DFT results

- LiAlSi2N4 in #36: GGA-PBE volume per atom 9.8 A^3/atom
- CsCuBeCl4 in I-4: GGA-PBE ρ_calc 2.77 g/cm^3, energy relative to the most stable decomposition products 29 meV/atom, cohesive energy per atom 3.31 eV/atom
- Tl2MnS6 in #148: r²SCAN formation energy from the elements -0.38 eV/atom
- Li4MoO5 in I4: r²SCANh volume per atom 8.8 A^3/atom [measured: Li4MoO5 (P-1): volume = 8.91 Å³/atom (diffraction)]
- ordered K0.5Na0.5FeSe2 in #82: r²SCAN+rVV10 formation energy from the elements -0.77 eV/atom
- V3Si in #194: GGA-PBE magnetization M 0.17 Bohr magnetons per atom
- Cr2Te2Cl in #62: r²SCAN+rVV10 volume per atom 23.7 A^3/atom
- Ac2AlTiO6 in #139: r²SCAN+U volume per atom 12.3 A^3/atom
- SrHgBr4 in #88: r²SCAN+rVV10 formation energy from the elements -1.46 eV/atom
- CsLiBr2 in P4/nmm: HSE06 calculated energy band gap 5.30 eV
- Ti2TaN3 in #71: GGA-PBE volume per atom 10.0 A^3/atom
- UFeSi in #62: r²SCAN volume per atom 15.6 A^3/atom [measured: volume = 16.23 Å³/atom (diffraction)]
- BaCu4As2 in R-3m: r²SCAN magnetization M 0.00 Bohr magnetons per atom
- Sc3CdN in #221: r²SCAN formation energy from the elements -1.12 eV/atom
- TaOF3 in #82: r²SCAN formation energy from the elements -3.37 eV/atom
- YCuGeH in #164: r²SCAN magnetization M 0.00 Bohr magnetons per atom
- BaSi6N8 in #44: r²SCAN ρ_calc 3.86 g/cm^3, energy relative to the most stable decomposition products -12 meV/atom, cohesive energy per atom 5.88 eV/atom
- AlTe in #194: HSE06 calculated energy band gap 1.42 eV
- Pb2PtBr6 in P21/c: r²SCAN+rVV10 ρ_calc 6.55 g/cm^3, energy relative to the most stable decomposition products 50 meV/atom, cohesive energy per atom 3.11 eV/atom
- Na2CdCl4 in Pbam: r²SCAN ρ_calc 3.02 g/cm^3, energy relative to the most stable decomposition products 5 meV/atom, cohesive energy per atom 2.99 eV/atom
- NaCo3CrS5 in #8: r²SCAN volume per atom 17.9 A^3/atom
- ordered W0.5Mo0.5Cl3 in #162: r²SCAN+U+rVV10 ρ_calc 4.03 g/cm^3
- ScNi2Si2 in #139: r²SCAN G 67.9 GPa, elastic modulus 178 GPa
- Pb2TeO6 in #149: AFQMC on cohesion (with the RPA's size correction) auxiliary-field QMC cohesive energy E_coh 4.00 eV/atom, fraction of the cohesive energy due to electron correlation 62 %